Relaxed structures from a DFT study of interstitial Mo in InSb (F-43m)

They can include metastable forms and reference structures, such as a clean host or a free molecule. Learned potentials proposed many of the starting structures, and made any amorphous part.

A periodic cell (In27MoSb27, atomic moments summing to 3.1 μB), relaxed in r2SCAN+rVV10 with forces of up to 0.18 eV/Å left:
55
Lattice="9.7811 0 -9.7811 0 9.7811 -9.7811 9.7811 9.7811 0" pbc="T T T"
Sb 14.739 14.552 -18.025
Sb 11.415 11.481 -17.859
Sb 17.789 17.94 -17.779
In 13.147 16.206 -16.429
Sb 18.134 14.511 -14.779
Sb 11.429 8.146 -14.677
Sb 14.728 11.357 -14.731
Sb 14.779 17.667 -14.663
Sb 8.155 11.426 -14.648
Sb 11.494 14.736 -14.641
In 6.83 6.391 -13.152
In 13.105 12.98 -13.108
In 9.815 9.797 -13.044
In 12.957 19.492 -13.014
In 9.768 16.349 -12.921
Mo 12.764 16.76 -12.838
Sb 14.672 14.783 -11.59
Sb 4.865 11.344 -11.483
Sb 11.444 4.886 -11.413
Sb 8.206 8.137 -11.429
Sb 14.692 8.143 -11.403
Sb 11.461 11.416 -11.43
Sb 17.838 11.505 -11.425
Sb 8.151 14.639 -11.407
Sb 11.07 18.123 -11.111
In 12.923 16.349 -9.853
In 9.824 6.525 -9.773
In 6.486 9.729 -9.844
In 13.058 9.778 -9.778
In 3.268 12.972 -9.839
In 9.789 13.001 -9.8
In 16.197 13.16 -9.798
In 6.558 16.3 -9.783
In 9.473 0.247 -9.497
Sb 8.146 4.915 -8.165
Sb 4.855 8.106 -8.211
Sb 8.179 11.306 -8.214
Sb 14.655 11.439 -8.152
Sb 11.424 14.653 -8.209
Sb 11.466 8.125 -8.137
In 0.059 6.538 -6.582
In 3.268 9.75 -6.554
In 6.591 12.976 -6.574
In 3.246 3.286 -6.53
In 9.766 3.344 -6.459
In 6.513 6.545 -6.537
In 9.813 9.747 -6.512
In 6.374 0.05 -6.371
Sb 4.902 4.89 -4.905
Sb 8.175 8.12 -4.883
Sb 11.472 11.364 -4.911
In 3.29 6.521 -3.269
In 6.547 9.752 -3.262
In 0.108 3.176 -3.234
In 6.504 3.255 -3.25

A periodic cell (In27MoSb27, atomic moments summing to 3.1 μB), relaxed in r2SCAN+rVV10:
55
Lattice="9.7811 0 -9.7811 0 9.7811 -9.7811 9.7811 9.7811 0" pbc="T T T"
Sb 11.43 11.475 -17.865
Sb 14.674 14.668 -17.934
Sb 17.918 17.936 -17.917
In 9.766 6.522 -16.288
In 16.294 13.04 -16.299
In 9.858 13.161 -16.21
Sb 14.706 18.03 -14.773
Sb 11.398 8.148 -14.664
Sb 14.699 11.334 -14.71
Sb 17.895 14.683 -14.663
Sb 8.201 11.482 -14.632
Sb 11.561 14.739 -14.52
In 16.233 16.311 -13.068
In 9.759 3.28 -13.033
In 13.031 6.52 -13.032
In 9.735 9.744 -13.033
In 13.024 12.826 -13.047
Mo 13.096 16.469 -12.951
Sb 14.585 14.582 -11.476
Sb 11.395 4.899 -11.4
Sb 8.095 8.12 -11.417
Sb 14.663 8.149 -11.402
Sb 11.36 11.339 -11.367
Sb 4.87 11.405 -11.412
Sb 17.889 11.449 -11.411
Sb 8.149 14.672 -11.397
Sb 11.291 18.028 -11.334
In 13.036 3.265 -9.783
In 9.752 6.529 -9.778
In 16.299 6.526 -9.777
In 6.493 9.77 -9.785
In 9.762 13.031 -9.766
In 12.99 16.295 -9.813
In 9.707 0.147 -9.662
In 6.526 3.323 -9.746
In 13.043 9.758 -9.746
Sb 4.868 8.112 -8.185
Sb 8.125 11.398 -8.151
Sb 14.647 11.447 -8.162
Sb 11.388 14.673 -8.153
Sb 8.172 4.896 -8.114
Sb 11.383 8.146 -8.139
In 6.614 0.147 -6.561
In 13.066 6.542 -6.552
In 3.248 9.737 -6.551
In 3.241 3.274 -6.506
In 6.512 6.527 -6.525
In 9.771 9.791 -6.511
Sb 4.884 4.898 -4.885
Sb 8.154 8.141 -4.893
Sb 11.387 11.423 -4.881
In 13.014 9.787 -3.257
In 6.504 3.27 -3.24
In 9.757 6.544 -3.22
In 6.539 9.755 -3.243

A periodic cell (In27MoSb27, charge +1, atomic moments summing to 3.8 μB), relaxed in r2SCAN+rVV10 with forces of up to 0.17 eV/Å left:
55
Lattice="9.7811 0 -9.7811 0 9.7811 -9.7811 9.7811 9.7811 0" pbc="T T T"
Sb 14.732 14.62 -17.987
Sb 11.441 11.458 -17.871
Sb 17.861 17.916 -17.864
Sb 11.417 8.134 -14.67
Sb 14.73 11.343 -14.724
Sb 11.494 14.648 -14.696
Sb 17.989 14.624 -14.726
Sb 14.681 17.881 -14.678
Sb 8.154 11.416 -14.624
In 6.632 6.489 -13.086
In 13.094 12.93 -13.086
In 9.797 9.76 -13.039
In 9.819 16.314 -13.006
Mo 12.853 16.498 -12.861
Sb 14.686 14.663 -11.488
Sb 11.423 4.883 -11.42
Sb 8.16 8.145 -11.411
Sb 14.676 8.127 -11.42
Sb 4.897 11.391 -11.416
Sb 11.429 11.394 -11.425
Sb 17.865 11.462 -11.439
Sb 8.19 14.662 -11.423
Sb 11.242 18.128 -11.249
In 9.802 6.516 -9.797
In 6.521 9.767 -9.785
In 13.047 9.754 -9.798
In 9.801 13.02 -9.796
In 6.551 16.295 -9.815
In 13 16.331 -9.812
In 6.503 3.279 -9.731
In 9.578 0.204 -9.577
Sb 8.153 4.924 -8.155
Sb 4.888 8.128 -8.181
Sb 11.419 8.14 -8.158
Sb 8.183 11.375 -8.175
Sb 14.62 11.418 -8.157
Sb 11.417 14.672 -8.191
In 13.096 6.484 -6.63
In 6.56 13.004 -6.552
In 6.498 0.078 -6.5
In 3.238 3.28 -6.519
In 9.731 3.274 -6.509
In 0.033 6.522 -6.543
In 6.514 6.531 -6.517
In 3.263 9.735 -6.532
In 9.791 9.757 -6.518
Sb 4.897 4.881 -4.9
Sb 8.184 8.117 -4.889
Sb 11.413 11.395 -4.904
In 0.028 3.247 -3.256
In 3.273 6.503 -3.273
In 6.543 9.728 -3.261
In 3.226 0.016 -3.233
In 6.513 3.274 -3.242
In 3.263 3.246 -0.024

A periodic cell (In27MoSb27, charge +1, atomic moments summing to 3.9 μB), relaxed in r2SCAN+rVV10:
55
Lattice="9.7811 0 -9.7811 0 9.7811 -9.7811 9.7811 9.7811 0" pbc="T T T"
In 9.983 9.962 -19.403
Sb 17.976 17.946 -17.922
Sb 11.536 11.545 -17.777
Sb 14.619 14.631 -17.832
Sb 8.174 11.373 -14.671
Sb 14.605 11.494 -14.714
Sb 17.958 14.674 -14.659
Sb 14.692 17.931 -14.664
Sb 11.445 8.116 -14.646
Sb 11.368 14.744 -14.6
In 6.507 12.974 -13.064
In 6.538 6.517 -13.042
In 9.81 9.758 -13.039
In 13.001 13.082 -13.004
Sb 11.447 4.892 -11.429
Sb 8.164 8.142 -11.417
Sb 14.794 8.138 -11.416
Sb 4.872 11.37 -11.424
Sb 11.45 11.364 -11.408
Sb 17.962 11.411 -11.417
Sb 8.131 14.585 -11.398
Sb 14.682 14.681 -11.417
Sb 11.361 17.966 -11.386
In 9.804 6.508 -9.808
In 6.512 9.754 -9.802
In 13.135 9.769 -9.799
In 9.809 12.978 -9.783
In 16.293 13.03 -9.793
In 13.004 16.277 -9.805
In 6.503 16.121 -9.664
Sb 8.174 4.869 -8.195
Sb 4.872 8.123 -8.193
Sb 11.459 8.137 -8.215
Sb 8.136 11.383 -8.176
Sb 11.408 14.637 -8.169
Sb 14.684 11.421 -8.142
In 6.501 6.467 -6.594
In 9.821 9.765 -6.603
In 0.047 6.496 -6.517
In 13.005 6.565 -6.471
In 3.295 9.711 -6.497
In 16.302 9.784 -6.529
In 6.583 13.037 -6.51
In 13.038 13.037 -6.519
In 9.753 3.325 -6.447
Sb 8.13 8.149 -5.008
Sb 4.922 4.856 -4.911
Sb 11.407 11.382 -4.931
In 6.505 9.868 -3.459
In 0.053 3.251 -3.284
In 3.344 6.502 -3.26
In 13.015 9.764 -3.286
In 9.668 6.566 -3.225
Mo 7.919 8.496 -1.271
In 3.302 3.278 -0.034

A periodic cell (In27MoSb27, charge +3, net moment 3 μB), relaxed in HSE06:
55
Lattice="9.7811 0 -9.7811 0 9.7811 -9.7811 9.7811 9.7811 0" pbc="T T T"
Sb 11.468 11.453 -17.881
Sb 14.685 14.66 -17.924
Sb 17.915 17.917 -17.921
In 9.777 6.532 -16.283
In 16.284 13.03 -16.288
Sb 11.405 8.122 -14.658
Sb 14.704 11.324 -14.705
Sb 17.915 14.664 -14.689
Sb 14.675 17.942 -14.701
Sb 8.185 11.459 -14.593
Sb 11.511 14.664 -14.556
In 9.78 3.304 -13.033
In 6.592 6.523 -13.027
In 13.032 6.508 -13.032
In 9.769 9.722 -13.046
In 13.025 12.786 -13.04
Mo 13.06 16.51 -12.998
Sb 17.878 11.45 -11.467
Sb 14.554 14.635 -11.507
Sb 11.402 4.901 -11.406
Sb 14.66 8.121 -11.408
Sb 8.131 8.162 -11.377
Sb 11.358 11.325 -11.363
Sb 4.911 11.442 -11.37
Sb 8.144 14.661 -11.373
Sb 11.361 17.942 -11.379
In 13.034 3.301 -9.787
In 9.784 6.523 -9.793
In 16.284 6.526 -9.78
In 13.046 9.722 -9.777
In 6.528 9.804 -9.755
In 9.781 13.03 -9.777
In 6.548 3.273 -9.717
In 3.255 6.531 -9.677
In 9.658 0.201 -9.648
Sb 14.587 11.447 -8.174
Sb 8.147 4.945 -8.134
Sb 4.912 8.163 -8.143
Sb 11.37 8.162 -8.145
Sb 8.145 11.435 -8.139
Sb 11.375 14.665 -8.143
In 6.629 0.205 -6.616
In 13.027 6.525 -6.609
In 3.24 3.304 -6.491
In 9.757 3.289 -6.532
In 6.493 6.52 -6.49
In 3.237 9.723 -6.511
In 9.76 9.798 -6.524
Sb 4.877 4.898 -4.876
Sb 8.149 8.156 -4.909
Sb 11.368 11.439 -4.907
In 9.687 6.516 -3.254
In 3.251 0.156 -3.245
In 6.499 3.303 -3.243
In 6.514 9.719 -3.241

A periodic cell (In27MoSb27, charge +2, net moment 4 μB), relaxed in HSE06:
55
Lattice="9.7811 0 -9.7811 0 9.7811 -9.7811 9.7811 9.7811 0" pbc="T T T"
Sb 11.456 11.455 -17.874
Sb 14.684 14.658 -17.922
Sb 17.918 17.932 -17.919
In 9.77 6.523 -16.29
In 16.288 13.02 -16.29
Sb 11.401 8.124 -14.663
Sb 14.694 11.334 -14.694
Sb 17.916 14.655 -14.683
Sb 14.725 17.99 -14.743
Sb 8.191 11.459 -14.604
Sb 11.486 14.659 -14.583
In 6.551 6.537 -13.069
In 9.78 3.288 -13.033
In 13.032 6.51 -13.032
In 9.765 9.723 -13.038
In 13.027 12.838 -13.034
Mo 13.068 16.556 -12.991
Sb 17.87 11.457 -11.453
Sb 14.586 14.634 -11.472
Sb 11.401 4.896 -11.404
Sb 8.124 8.139 -11.39
Sb 14.662 8.125 -11.405
Sb 11.365 11.335 -11.37
Sb 4.901 11.426 -11.379
Sb 8.144 14.658 -11.379
Sb 11.314 17.992 -11.336
In 13.034 3.291 -9.782
In 9.779 6.522 -9.783
In 16.291 6.524 -9.774
In 13.041 9.729 -9.769
In 6.519 9.782 -9.762
In 9.772 13.021 -9.773
In 9.666 0.204 -9.663
In 6.521 3.302 -9.749
In 3.208 6.546 -9.725
Sb 4.894 8.14 -8.154
Sb 14.604 11.455 -8.184
Sb 8.148 4.923 -8.134
Sb 11.388 8.143 -8.135
Sb 8.142 11.409 -8.14
Sb 11.378 14.658 -8.146
In 6.613 0.206 -6.607
In 13.062 6.532 -6.563
In 3.242 3.291 -6.497
In 9.778 3.304 -6.507
In 6.501 6.519 -6.5
In 3.245 9.726 -6.517
In 9.766 9.778 -6.518
Sb 4.879 4.895 -4.879
Sb 8.154 8.139 -4.895
Sb 11.379 11.423 -4.9
In 3.25 0.111 -3.245
In 6.5 3.29 -3.243
In 9.726 6.526 -3.223
In 6.52 9.726 -3.244

A periodic cell (In27MoSb27, charge +1, net moment 5 μB), relaxed in HSE06:
55
Lattice="9.7811 0 -9.7811 0 9.7811 -9.7811 9.7811 9.7811 0" pbc="T T T"
Sb 11.445 11.448 -17.889
Sb 14.682 14.67 -17.918
Sb 17.921 17.931 -17.92
In 19.549 16.3 -16.288
Sb 11.398 8.135 -14.664
Sb 14.675 11.373 -14.678
Sb 17.9 14.667 -14.683
Sb 14.719 18.032 -14.737
Sb 8.174 11.448 -14.614
Sb 11.43 14.659 -14.643
In 16.284 16.3 -13.061
In 9.767 3.29 -13.041
In 13.031 6.514 -13.032
In 9.771 9.745 -13.028
In 13.035 12.944 -13.028
In 9.763 16.316 -13.006
Mo 13.076 16.469 -12.98
Sb 11.397 4.896 -11.403
Sb 8.116 8.139 -11.41
Sb 14.662 8.138 -11.404
Sb 4.886 11.426 -11.396
Sb 11.384 11.375 -11.387
Sb 17.901 11.435 -11.435
Sb 14.665 14.611 -11.391
Sb 8.154 14.672 -11.386
Sb 11.326 18.031 -11.336
In 13.042 3.288 -9.779
In 9.78 6.539 -9.786
In 16.294 6.525 -9.776
In 6.5 9.774 -9.781
In 13.037 9.754 -9.772
In 9.762 13.017 -9.769
In 12.997 16.298 -9.768
In 9.697 0.135 -9.675
In 6.566 3.245 -9.711
Sb 4.87 8.139 -8.163
Sb 14.625 11.435 -8.155
Sb 11.375 14.666 -8.154
Sb 8.15 4.936 -8.13
Sb 11.399 8.151 -8.134
Sb 8.131 11.392 -8.149
In 6.604 0.135 -6.58
In 3.237 3.29 -6.506
In 9.753 3.271 -6.527
In 6.494 6.54 -6.5
In 13.063 6.535 -6.532
In 3.251 9.746 -6.511
In 9.769 9.782 -6.514
In 6.51 13.016 -6.519
Sb 4.879 4.896 -4.882
Sb 8.153 8.148 -4.884
Sb 11.378 11.434 -4.899
In 3.238 0.069 -3.259
In 6.504 3.29 -3.237
In 6.513 9.752 -3.249

A periodic cell (In27MoSb27, net moment 4 μB), relaxed in HSE06:
55
Lattice="9.7811 0 -9.7811 0 9.7811 -9.7811 9.7811 9.7811 0" pbc="T T T"
Sb 14.77 14.626 -18.011
Sb 11.408 11.454 -17.881
Sb 17.856 17.917 -17.856
In 13.119 16.227 -16.436
In 16.221 19.552 -16.221
Sb 11.587 14.537 -14.845
Sb 11.432 8.152 -14.684
Sb 14.774 11.354 -14.728
Sb 17.961 14.656 -14.704
Sb 8.119 11.393 -14.633
Sb 14.575 17.851 -14.61
In 6.57 6.499 -13.058
In 13.14 12.949 -13.121
In 9.81 9.776 -13.046
In 9.812 16.347 -13.002
Mo 12.525 16.113 -12.794
Sb 11.453 11.425 -11.453
Sb 14.686 14.673 -11.451
Sb 11.423 4.883 -11.417
Sb 8.175 8.146 -11.424
Sb 14.679 8.151 -11.424
Sb 4.911 11.416 -11.41
Sb 17.88 11.456 -11.416
Sb 8.173 14.702 -11.439
Sb 11.333 18.19 -11.234
In 9.797 6.514 -9.788
In 3.229 6.609 -9.796
In 6.553 9.786 -9.798
In 13.043 9.779 -9.804
In 3.263 13.028 -9.785
In 9.822 13.071 -9.838
In 6.494 3.265 -9.724
In 9.61 0.14 -9.602
Sb 11.439 8.134 -8.167
Sb 4.92 8.159 -8.173
Sb 8.23 11.397 -8.202
Sb 11.425 14.703 -8.186
Sb 8.138 4.918 -8.146
Sb 14.637 11.399 -8.126
In 6.596 13.007 -6.573
In 3.242 3.292 -6.525
In 9.702 3.252 -6.502
In 0.024 6.523 -6.529
In 6.526 6.553 -6.503
In 3.278 9.776 -6.541
In 9.813 9.763 -6.531
Sb 4.901 4.894 -4.899
Sb 8.198 8.143 -4.885
Sb 11.409 11.422 -4.902
In 0.004 3.26 -3.258
In 3.271 6.515 -3.267
In 6.561 9.743 -3.265
In 3.22 0.039 -3.208
In 6.52 3.286 -3.236
In 6.554 6.528 -0.046

A periodic cell (In27MoSb27, charge +4), relaxed in HSE06:
55
Lattice="9.7811 0 -9.7811 0 9.7811 -9.7811 9.7811 9.7811 0" pbc="T T T"
Sb 11.468 11.451 -17.888
Sb 14.686 14.652 -17.943
Sb 17.923 17.905 -17.926
In 9.79 6.548 -16.275
In 13.011 9.754 -16.27
In 16.292 13.054 -16.292
Sb 14.696 11.381 -14.699
Sb 17.938 14.654 -14.686
Sb 11.414 8.134 -14.648
Sb 8.177 11.446 -14.597
Sb 11.502 14.726 -14.558
Sb 14.632 17.846 -14.64
In 9.799 3.282 -13.03
In 13.031 6.51 -13.031
In 6.662 6.566 -13.037
In 9.787 9.746 -13.048
In 16.272 9.753 -13.015
In 13.037 12.849 -13.027
Mo 13.032 16.319 -13.027
Sb 17.891 11.445 -11.467
Sb 14.559 14.707 -11.499
Sb 11.413 4.889 -11.414
Sb 14.649 8.134 -11.418
Sb 4.909 11.408 -11.372
Sb 11.365 11.376 -11.371
Sb 8.118 14.642 -11.38
Sb 11.411 17.837 -11.428
Sb 8.166 8.185 -11.349
In 13.032 3.28 -9.801
In 9.791 6.484 -9.795
In 16.277 6.547 -9.792
In 13.047 9.746 -9.794
In 9.777 13.05 -9.776
In 6.565 3.254 -9.705
In 6.537 9.809 -9.743
In 9.663 0.2 -9.649
In 3.24 6.569 -9.607
Sb 11.348 8.184 -8.173
Sb 14.593 11.434 -8.17
Sb 8.142 4.941 -8.133
Sb 4.928 8.191 -8.111
Sb 8.145 11.454 -8.14
Sb 11.378 14.647 -8.122
In 13.05 6.576 -6.675
In 6.632 0.193 -6.621
In 3.255 3.275 -6.479
In 9.738 3.272 -6.548
In 6.484 6.493 -6.486
In 9.751 9.807 -6.534
Sb 4.867 4.891 -4.869
Sb 8.111 8.188 -4.932
Sb 11.375 11.406 -4.904
In 6.479 3.274 -3.259
In 3.247 0.104 -3.239
In 9.602 6.568 -3.234

A periodic cell (In27MoSb27, charge -2, net moment 2 μB), relaxed in HSE06:
55
Lattice="9.7811 0 -9.7811 0 9.7811 -9.7811 9.7811 9.7811 0" pbc="T T T"
Sb 14.771 14.435 -18.112
Sb 11.408 11.451 -17.936
Sb 17.962 17.933 -17.884
In 13.087 9.881 -16.255
In 6.581 9.632 -16.03
In 13.548 15.192 -15.778
Sb 13.943 18.098 -15.232
Sb 17.888 14.759 -14.81
Sb 11.445 8.216 -14.672
Sb 8.251 11.493 -14.719
Sb 14.774 11.456 -14.636
Sb 11.185 14.278 -14.209
In 16.12 16.651 -13.615
Mo 13.454 15.976 -13.25
In 19.443 13.167 -13.065
In 9.897 9.937 -13.003
In 13.537 13.227 -12.757
Sb 8.105 8.163 -11.674
Sb 4.86 11.355 -11.539
Sb 11.353 4.963 -11.438
Sb 14.647 8.178 -11.365
Sb 17.896 11.438 -11.419
Sb 11.675 11.468 -11.382
Sb 8.092 14.671 -11.371
Sb 11.364 17.89 -11.422
Sb 15.122 15.299 -11.1
In 6.521 9.717 -9.927
In 9.841 13 -9.879
In 9.759 0.037 -9.775
In 9.746 6.717 -9.804
In 16.101 12.958 -9.806
In 3.206 6.527 -9.678
In 16.304 6.567 -9.749
In 12.952 9.675 -9.592
Sb 8.08 4.904 -8.325
Sb 8.255 11.263 -8.287
Sb 4.866 8.246 -8.153
Sb 11.424 14.586 -8.139
Sb 14.732 11.25 -8.025
Sb 11.601 7.834 -7.932
In 9.773 3.45 -6.644
In 6.507 6.51 -6.612
In 9.89 9.651 -6.624
In 6.68 12.901 -6.632
In 0.101 6.515 -6.545
In 13.064 12.943 -6.503
Sb 8.13 8.149 -4.965
Sb 4.884 4.895 -4.93
Sb 11.245 11.474 -4.906
In 6.537 3.26 -3.313
In 3.283 6.541 -3.272
In 9.669 6.52 -3.279
In 6.546 9.733 -3.259
In 12.881 9.809 -3.321
In 3.187 3.189 -0.162

A periodic cell (In27MoSb27, charge -3, net moment 3 μB), relaxed in HSE06 with forces of up to 0.12 eV/Å left:
55
Lattice="9.7811 0 -9.7811 0 9.7811 -9.7811 9.7811 9.7811 0" pbc="T T T"
Sb 14.759 14.543 -18.087
Sb 11.412 11.526 -17.913
Sb 17.954 18.005 -17.896
In 13.101 9.925 -16.266
In 6.511 9.485 -15.922
In 13.835 14.616 -15.444
Sb 13.77 17.791 -15.252
Sb 17.879 14.791 -14.896
Sb 8.224 11.478 -14.753
Sb 11.439 8.251 -14.692
Sb 14.756 11.589 -14.689
Sb 11.309 14.21 -13.87
In 16.169 16.778 -13.708
In 13.05 6.569 -13.064
In 19.4 13.195 -13.097
Mo 13.542 15.926 -13.118
In 9.853 9.942 -13.012
In 13.804 13.183 -12.363
Sb 8.121 8.132 -11.65
Sb 4.827 11.339 -11.592
Sb 11.359 4.949 -11.458
Sb 11.278 17.992 -11.47
Sb 14.632 8.235 -11.398
Sb 11.625 11.466 -11.382
Sb 17.838 11.48 -11.445
Sb 8.038 14.711 -11.415
Sb 5.521 5.749 -11.018
In 6.472 9.696 -9.964
In 9.806 13.041 -9.936
In 9.734 0.137 -9.764
In 9.723 6.626 -9.771
In 16.306 6.63 -9.772
In 16.009 12.967 -9.804
In 12.921 16.366 -9.822
In 12.909 9.686 -9.589
Sb 8.278 11.232 -8.39
Sb 8.119 4.799 -8.26
Sb 4.817 8.233 -8.186
Sb 11.429 14.616 -8.215
Sb 14.724 11.194 -7.981
Sb 11.599 7.812 -7.929
In 6.731 12.881 -6.764
In 6.484 6.477 -6.681
In 9.872 9.638 -6.671
In 0.116 6.561 -6.613
In 9.908 3.543 -6.45
In 13.038 12.95 -6.543
Sb 4.853 4.904 -4.954
Sb 8.097 8.139 -5.028
Sb 11.208 11.484 -4.953
In 6.517 9.781 -3.351
In 12.875 9.774 -3.422
In 6.52 3.25 -3.347
In 9.648 6.537 -3.317
In 3.237 3.222 -0.142

A periodic cell (In27MoSb27, charge -1, net moment 3 μB), relaxed in HSE06 with forces of up to 0.11 eV/Å left:
55
Lattice="9.7811 0 -9.7811 0 9.7811 -9.7811 9.7811 9.7811 0" pbc="T T T"
Sb 14.844 14.501 -18.174
Sb 11.403 11.551 -17.795
Sb 17.758 17.947 -17.746
In 9.835 13.254 -16.111
In 16.048 19.503 -16.038
Sb 18.177 14.498 -14.815
Sb 11.436 8.177 -14.676
Sb 8.134 11.428 -14.692
Sb 14.769 11.354 -14.747
Sb 11.723 14.883 -14.665
Sb 14.59 17.499 -14.574
In 6.859 6.356 -13.192
In 9.805 9.835 -13.056
In 13.162 13.01 -13.139
In 6.493 13.006 -13.043
In 12.928 19.42 -12.975
In 9.8 16.319 -12.866
Mo 12.595 16.665 -12.615
Sb 14.658 14.884 -11.667
Sb 8.215 8.13 -11.471
Sb 4.868 11.295 -11.5
Sb 11.474 11.467 -11.471
Sb 11.441 4.874 -11.429
Sb 14.689 8.176 -11.428
Sb 17.809 11.545 -11.374
Sb 8.138 14.616 -11.422
Sb 10.992 18.252 -11.096
In 3.257 12.928 -9.871
In 6.345 3.469 -9.807
In 9.799 6.51 -9.792
In 6.497 9.69 -9.845
In 13.067 9.84 -9.804
In 9.792 13.004 -9.797
In 12.799 16.376 -9.821
In 9.44 0.316 -9.403
Sb 4.831 8.091 -8.218
Sb 11.484 8.13 -8.216
Sb 8.214 11.258 -8.221
Sb 11.404 14.636 -8.154
Sb 8.154 4.91 -8.141
Sb 14.689 11.431 -8.122
In 13.223 6.37 -6.869
In 0.067 6.556 -6.572
In 3.283 9.77 -6.568
In 6.628 12.957 -6.612
In 6.518 6.56 -6.538
In 9.841 9.685 -6.507
In 13.03 13.029 -6.512
Sb 4.902 4.888 -4.909
Sb 8.202 8.086 -4.854
Sb 11.476 11.321 -4.894
In 3.288 6.522 -3.277
In 6.593 9.765 -3.265
In 0.094 3.145 -3.232
In 6.6 6.559 -0.068

A periodic cell (In27MoSb27, charge +1, net moment 3 μB), relaxed in HSE06:
55
Lattice="9.7811 0 -9.7811 0 9.7811 -9.7811 9.7811 9.7811 0" pbc="T T T"
In 16.311 16.317 -19.533
Sb 14.703 14.613 -17.957
Sb 11.437 11.48 -17.867
Sb 17.922 17.986 -17.921
In 19.532 16.315 -16.308
Sb 14.848 17.849 -14.865
Sb 11.392 8.134 -14.668
Sb 14.678 11.355 -14.681
Sb 17.959 14.608 -14.699
Sb 8.199 11.483 -14.624
Sb 11.512 14.752 -14.554
In 16.377 16.282 -13.11
In 13.03 6.521 -13.032
In 9.763 9.748 -13.041
In 3.273 9.812 -13.008
In 13.03 12.908 -13.031
Mo 13.077 16.885 -12.989
Sb 14.555 14.738 -11.502
Sb 11.401 4.899 -11.405
Sb 8.127 8.136 -11.411
Sb 14.667 8.13 -11.396
Sb 4.885 11.414 -11.396
Sb 11.38 11.355 -11.383
Sb 17.861 11.479 -11.44
Sb 8.103 14.611 -11.36
Sb 11.191 17.849 -11.222
In 13.032 3.27 -9.795
In 6.478 3.358 -9.798
In 9.769 6.523 -9.783
In 13.043 9.748 -9.767
In 6.5 9.765 -9.781
In 9.761 12.99 -9.759
In 9.708 0.201 -9.709
In 12.944 16.289 -9.685
Sb 4.868 8.137 -8.154
Sb 14.622 11.477 -8.196
Sb 8.145 4.917 -8.136
Sb 11.401 8.135 -8.143
Sb 8.149 11.351 -8.131
Sb 11.36 14.61 -8.103
In 6.576 0.202 -6.57
In 13.093 6.498 -6.611
In 3.244 3.257 -6.479
In 9.818 3.361 -6.467
In 6.497 6.521 -6.514
In 3.238 9.748 -6.517
In 9.799 9.757 -6.483
In 6.521 12.991 -6.519
Sb 4.874 4.898 -4.881
Sb 8.138 8.133 -4.882
Sb 11.421 11.387 -4.859
In 0.021 3.255 -3.252
In 6.484 3.269 -3.251
In 9.669 6.489 -3.193
In 6.515 9.746 -3.24

A periodic cell (In27MoSb27, charge +3, net moment 3 μB), relaxed in DD-RSH-CAM:
55
Lattice="9.7811 0 -9.7811 0 9.7811 -9.7811 9.7811 9.7811 0" pbc="T T T"
Sb 11.465 11.444 -17.889
Sb 14.686 14.657 -17.927
Sb 17.918 17.907 -17.923
In 9.78 6.532 -16.28
In 16.284 13.027 -16.291
Sb 11.405 8.127 -14.656
Sb 14.69 11.353 -14.693
Sb 17.918 14.659 -14.694
Sb 14.681 17.939 -14.705
Sb 8.179 11.449 -14.596
Sb 11.465 14.67 -14.599
In 9.781 3.3 -13.035
In 6.608 6.524 -13.027
In 13.03 6.51 -13.031
In 9.78 9.735 -13.04
In 13.024 12.862 -13.041
Mo 13.068 16.484 -12.992
Sb 17.886 11.439 -11.467
Sb 14.596 14.639 -11.464
Sb 11.402 4.896 -11.407
Sb 14.655 8.126 -11.409
Sb 8.138 8.168 -11.376
Sb 4.911 11.434 -11.369
Sb 11.37 11.354 -11.376
Sb 8.138 14.658 -11.37
Sb 11.357 17.939 -11.378
In 13.034 3.297 -9.788
In 9.787 6.524 -9.795
In 16.279 6.527 -9.783
In 13.038 9.735 -9.788
In 6.528 9.8 -9.754
In 9.776 13.026 -9.776
In 9.67 0.177 -9.661
In 6.563 3.256 -9.707
In 3.254 6.533 -9.664
Sb 11.372 8.167 -8.151
Sb 14.592 11.434 -8.168
Sb 8.148 4.947 -8.134
Sb 4.91 8.172 -8.134
Sb 8.144 11.43 -8.138
Sb 11.372 14.659 -8.14
In 6.622 0.178 -6.606
In 13.028 6.527 -6.616
In 3.244 3.298 -6.492
In 9.747 3.273 -6.542
In 6.492 6.523 -6.488
In 3.24 9.737 -6.498
In 9.758 9.793 -6.525
Sb 4.876 4.896 -4.875
Sb 8.139 8.166 -4.906
Sb 11.368 11.431 -4.908
In 9.674 6.519 -3.254
In 3.252 0.15 -3.247
In 6.498 3.298 -3.244
In 6.498 9.734 -3.245

A periodic cell (In27MoSb27, charge +2, net moment 4 μB), relaxed in DD-RSH-CAM:
55
Lattice="9.7811 0 -9.7811 0 9.7811 -9.7811 9.7811 9.7811 0" pbc="T T T"
Sb 11.457 11.455 -17.873
Sb 14.684 14.657 -17.922
Sb 17.917 17.933 -17.919
In 9.77 6.523 -16.291
In 16.287 13.021 -16.289
Sb 11.401 8.123 -14.663
Sb 14.694 11.332 -14.694
Sb 17.916 14.655 -14.682
Sb 14.728 18 -14.745
Sb 8.192 11.459 -14.603
Sb 11.48 14.655 -14.589
In 6.548 6.537 -13.07
In 9.78 3.288 -13.032
In 13.032 6.51 -13.032
In 9.764 9.722 -13.038
In 13.028 12.841 -13.034
Mo 13.066 16.548 -12.993
Sb 17.869 11.457 -11.453
Sb 14.593 14.63 -11.464
Sb 11.401 4.896 -11.404
Sb 8.122 8.138 -11.39
Sb 14.662 8.124 -11.405
Sb 11.365 11.334 -11.37
Sb 4.902 11.426 -11.378
Sb 8.144 14.658 -11.379
Sb 11.312 18.002 -11.334
In 13.034 3.29 -9.782
In 9.779 6.522 -9.783
In 16.292 6.524 -9.773
In 13.041 9.728 -9.769
In 6.52 9.783 -9.761
In 9.773 13.022 -9.773
In 9.667 0.204 -9.664
In 6.523 3.302 -9.748
In 3.208 6.545 -9.728
Sb 4.894 8.138 -8.156
Sb 14.603 11.455 -8.185
Sb 8.149 4.923 -8.133
Sb 11.388 8.142 -8.134
Sb 8.142 11.411 -8.14
Sb 11.379 14.658 -8.146
In 6.612 0.207 -6.605
In 13.063 6.533 -6.561
In 3.242 3.291 -6.497
In 9.777 3.304 -6.508
In 6.5 6.52 -6.5
In 3.245 9.724 -6.518
In 9.765 9.779 -6.519
Sb 4.879 4.894 -4.879
Sb 8.155 8.138 -4.896
Sb 11.377 11.423 -4.901
In 3.249 0.113 -3.246
In 6.499 3.29 -3.243
In 9.728 6.526 -3.223
In 6.521 9.725 -3.245
